Computed values

We ran PBE0 on Y15FeO16(O2)8 in Cm, no. 8 and found that its E_f is -3.0 eV/atom.

When the (001) surface plane of La-Sc-Au compound LaSc4Au5 in P4/mmm, no. 123 is calculated with r2SCAN+rVV10, the WF is 2.5 eV.

In the lab, GdIr2 (Fd-3m) shows a volume of 17.93 Å³/atom (diffraction). When C15 GdIr2 is calculated with DFT (r2SCAN), the V/N is 18 Å³ per atom.

We ran r2SCAN+rVV10 on the (310) surface of Tl2Pb2Te3 in C2/c (remark: perhaps lowered by a distortion) and found that its specific surface energy is 0.3 J m-2.